Calculated properties

A neutral interstitial oxygen atom in Ta₄Rh₃ (P6/mmm) (28-atom cell) was studied in GGA-PBEsol (remark: doubtful: the average over energy may be far from the value at the Fermi level itself, and can even change the other way), where its electronic DOS in a window of about ±0.4 eV centered on the Fermi energy equals 0.675 states/eV per atom. Within r2SCAN+rVV10, Co₅Pd₃ (112̄0) (R3m) (3.9 Å film) (remark: doubtful: it includes the strain energy of another functional's geometry) is found to have a γ_surf of 2.30 J m-2. A two-dimensional crystal of Sn₂S₃Se (Cm) (1 layer) was studied in r2SCAN+D3(BJ), where its calculated bandgap equals 1.46 eV. A niobium atom occupying a tantalum lattice site (site 3 of 3) in HfTa₃C₃ (R3m) (1 in 12) was studied in r²SCAN, where its lattice parameter a equals 3.161 Å, its lattice constant c equals 30.80 Å, its average nearest-neighbor distance at the 3-coordinate dopant site equals 2.197 Å and its lattice volume change on a per-atom basis equals 0.112 %. RbSb2Se4 (P-1) was studied in r2SCAN+D3(BJ)-ATM, where its calculated bandgap equals 1.43 eV. Within PBEsol+DMFT, Mn₂Rh₆B (Fm3̄m) is found to have a largest persistent d-electron local moment in the paramagnet of 3.952 μ_B and a max. d-shell μ_inst of 4.065 μ_B. LaRhGe (I4₁md) was studied in r2SCAN+D3(BJ)-ATM+SOC (remark: doubtful: it includes the strain energy of another functional's geometry), where its formation energy per atom equals -0.97 eV/atom. Within SevenNet-l3i5 (machine-learned potential), a neutral aluminum monovacancy (site 1 of 6) in CoNiAl₆ (R3m) (32-atom cell, from the pure elements) is found to have a formation enthalpy of 0.55 eV. Within r2SCAN+rVV10, ZrTaC2 (Pmmn) is found to have a calculated bandgap of 0.00 eV. Within vdW-DF-cx, a neutral tin-on-indium antisite defect in Au₄Ag₅InSn₂ (P3m1) (48-atom cell) is found to have an electronic DOS in a window of about ±0.4 eV centered on the Fermi energy of 0.299 states/eV per atom. A neutral Zn-on-Mg antisite (next to 8 Mg and 4 Zn) in Mg5ZnIn2 (C2/m) (32-atom cell, from the pure elements) was studied in MS-PBEl (remark: doubtful: it includes the strain energy of another functional's geometry), where its formation enthalpy equals -0.16 eV. laurionite-type HPbOI was studied in HSE, where its V/N equals 22.4 Å³ per atom. Experimentally, HPbOI (Pnma) has a volume of 21.56 Å³/atom (diffraction).